Simulation summary

Q: What does EAM (force field) give for MoPt2Cu in P4/mmm (remark: without LO-TO splitting)?
A: The ω_max(Γ) is 209 cm^-1.

Q: What does HSE give for damiaoite (PtIn2) (+3% [110]/[001] shear strain) (remark: without LO-TO splitting)?
A: The ω_max(Γ) is 142 cm^-1.

Q: What does r²SCAN give for SrRu2GeAs in I4mm, No. 107 (remark: without LO-TO splitting)?
A: The ω_max(Γ) is 278 cm^-1.

Task: estimate the HSE result for RbLi2Sb in Fm-3m, No. 225 (remark: without LO-TO splitting).
Answer: ω_max(Γ) 226 cm^-1

Task: estimate the MACE-MPA-0 (machine-learned potential) result for Sn4O in Pm-3m, No. 221 (remark: without LO-TO splitting).
Answer: ω_max(Γ) 101 cm^-1

Q: What does EAM (force field) give for AuAg3 in I4/mmm, No. 139 (biaxially strained by -3% in the (001) plane) (remark: without LO-TO splitting)?
A: The ω_max(Γ) is 172 cm^-1.

Q: What does PET-OMat-S+D3(BJ) (machine-learned potential) give for CuSc3P2Te2 in P-4m2 (remark: doubtful: it relaxed to a cell whose proportions differ from the given one's by over 8%; without LO-TO splitting)?
A: The ω_max(Γ) is 394 cm^-1.

Q: What does r²SCAN give for Hf3TaO in Pm-3m, No. 221 (ε_[110] = +4.5%, uniaxial) (remark: without LO-TO splitting)?
A: The ω_max(Γ) is 526 cm^-1.

Task: estimate the MACE-MPA-0 (machine-learned potential) result for Zr6CO2 in P-31m (remark: without LO-TO splitting).
Answer: ω_max(Γ) 482 cm^-1

Measurements on MoSe2 (2H, P63/mmc) find a highest zone-centre phonon of 353 cm⁻¹ (few layers, film, 2 layers, 300 K, confocal Raman).
Task: estimate the HSE06+D3 result for 3R-MoSe2 (remark: without LO-TO splitting).
Answer: ω_max(Γ) 371 cm^-1

Q: What does optPBE-vdW give for SbSe in P-3m1, No. 164 (remark: without LO-TO splitting)?
A: The ω_max(Γ) is 191 cm^-1.

Task: estimate the PET-MAD-S 1.6+D3(BJ) (machine-learned potential) result for TiSnS4 in I-4, No. 82 (remark: without LO-TO splitting).
Answer: ω_max(Γ) 416 cm^-1

Q: What does LDA give for ordered In0.4Al0.6P in I-4m2, No. 119 (1 GPa) (remark: without LO-TO splitting)?
A: The ω_max(Γ) is 455 cm^-1.

Task: estimate the GGA-PBEsol result for RuNi2Ag in R-3m, No. 166 (in the CoNi2Ag lattice) (remark: without LO-TO splitting).
Answer: ω_max(Γ) 295 cm^-1

Task: estimate the PET-OMat-S+D3(BJ) (machine-learned potential) result for AgHSe in Aem2, No. 39 (remark: without LO-TO splitting).
Answer: ω_max(Γ) 2251 cm^-1

Task: estimate the LDA result for InAl2P2Bi in Cm, No. 8 (remark: without LO-TO splitting).
Answer: ω_max(Γ) 438 cm^-1